ZrSH2 [R3m] / HSE06 / calculated electronic band gap 0.77 eV
zinc-blende Sn$_{0.5}$Ge$_{0.5}$ / HSE06 / calculated electronic band gap 0.00 eV
ZnSn$_{2}$PbS$_{4}$ [Cm], biaxial ε$_{∥}$ = -1.5%, (100) plane / r2SCAN / distance from lead to the furthest atom in its first coordination sphere 3.304 angstrom / (100) out-of-plane strain 1.696 %
AgCuAu [P3m1] / HSE06 / V/N 16.0 Å³ per atom
Zn4SeS2Te [I-4], +2% biaxial strain in the (100) plane / PET-MAD-S 1.6 (machine-learned potential) / E$_{strained}$ − E$_{unstrained}$ 4.642 meV/atom / average in-plane normal stress (+ tensile, − compressive) 1.575 GPa
Nb$_{2}$Ti$_{2}$N$_{3}$ [C2/m] / PBEsol / lowest optical-branch frequency at the BZ center (negative for an imaginary mode) 167.5 cm⁻¹ / electron-phonon coupling constant λ 0.708 / electron mean free path at 300 K 3.191 nm
rhombohedral TiBaO$_{3}$, under 15 GPa / PET-OMAD-S (machine-learned potential) / V/N 11.6 Å³ per atom [measured: TiBaO3 (R3m) at ambient pressure: volume = 12.84 Å³/atom (diffraction)]
AgBa$_{2}$O$_{2}$Br [R$\bar{3}$m] / r2SCAN / heat of formation -2.23 eV/atom
Hg$_{2}$CdMgS$_{4}$ [Cm] / HSE06 / calculated electronic band gap 1.42 eV
Al$_{2}$Cu$_{5}$Au [I4/mmm] / PBEsol / V/N 12.8 Å³ per atom
LaCoGe3 [I4mm] / r2SCAN+rVV10 / V/N 18.4 Å³ per atom [measured: volume = 18.67 Å³/atom (diffraction)]
SbRhF$_{6}$ [R$\bar{3}$] / SCAN+rVV10 / V/N 13.7 Å³ per atom